* AlZnBSe$_{4}$ [I$\bar{4}$, no. 82]: B1WC calculated energy band gap 3.37 eV
* IrSF [P3m1, no. 156]: SevenNet-l3i5+D3(BJ) (machine-learned potential) (remark: without LO-TO splitting) highest optical phonon frequency at Γ 429 cm^-1
* CaZnLaAg intermetallic [P4mm, no. 99]: GGA-PBEsol bulk modulus B 45 GPa
* MgPd2Al [Fm-3m]: PET-OMAD-S (machine-learned potential) VRH shear modulus G 36.70 GPa, Hill-averaged Young's modulus 100.4 GPa, single-crystal elastic constant C11 145.2 GPa, single-crystal elastic constant C12 118.1 GPa, single-crystal elastic constant C44 69.61 GPa, Poisson's ratio (Hill) 0.368
* Ag$_{2}$P$_{2}$O$_{7}$ [C2/m, no. 12]: GGA-PBEsol density of states N(E) averaged over approximately E$_{F}$ ± 0.4 eV 0.304 states/eV per atom
* pseudowollastonite-type SrSiO$_{3}$, (100) in-plane biaxial strain of +0.8%: HSE cell volume per atom 15.1 Å^3/atom [lab value: unstrained SrSiO3 (C2/c): volume 14.92 Å³/atom (293 K, diffraction)]
* BaTiV$_{2}$O$_{8}$ (barium titanium vanadium oxide) [P$\bar{3}$m1, no. 164]: GGA-PBEsol single-crystal elastic constant C33 101.8 GPa, single-crystal elastic constant C44 29.85 GPa, Poisson's ratio (Hill) 0.308, isotropic aggregate V$_{P}$ 5.691 km/s, transverse acoustic velocity v$_{T}$ in polycrystalline form 2.996 km/s, Θ$_{D}$ (elastic) 401.4 K
* BeMgGe$_{2}$As$_{4}$ [I$\bar{4}$, no. 82]: PET-OMAD-S (machine-learned potential) bulk modulus B 61 GPa
* RbCdSbBr5Cl [P1]: PET-OMat-S+D3(BJ) (machine-learned potential) VRH shear modulus G 4.61 GPa, Hill-averaged Young's modulus 11.75 GPa, highest zone-center phonon frequency of the computed cell 218.5 cm^-1, mixing energy relative to RbCdSbCl$_{6}$ and RbCdSbBr$_{6}$ in the P312 structure -1.927 meV atom⁻¹, Poisson's ratio (Hill) 0.275, isotropic aggregate V$_{P}$ 1.935 km/s
* Mo3Rh2Cu3 [Amm2]: GGA-PBEsol cell volume per atom 13.6 Å^3/atom
* Ta$_{2}$VMo intermetallic [Fm$\bar{3}$m, no. 225]: r²SCAN ρ 13.02 g cm⁻³, average distance from each atom to its closest neighbor 2.762 angstrom, unit-cell parameter a 6.378 angstrom, mean distance between the tantalum site and the 8 closest atoms 2.762 angstrom
* AgPdIn2Bi2 [F222]: GGA-PBEsol (remark: without LO-TO splitting) highest optical phonon frequency at Γ 158 cm^-1
* ZrAgRb$_{2}$OF$_{5}$ [I4mm, no. 107]: optPBE-vdW hole eff. mass (directional harmonic avg.) 1.731 m0
* B20 RuGe [P213]: GGA-PBEsol cell volume per atom 14.1 Å^3/atom
* PdCuIn4 [I422]: r²SCAN phonon-limited in-plane resistivity ρ$_{ab}$ at room temperature 11.26 μΩ cm, e-ph resistivity at room temperature (I ∥ c) 12.97 μΩ cm, dimensionless electron–phonon coupling λ$_{el}$-ph 0.605, electronic mean free path at room temperature 9.052 nm
* MgZn3O2S2 [C2]: HSE highest zone-center phonon frequency of the computed cell 513.5 cm^-1, mixing energy relative to Zn$_{2}$OS and Mg$_{2}$OS in the I$\bar{4}$2d structure -3.011 meV atom⁻¹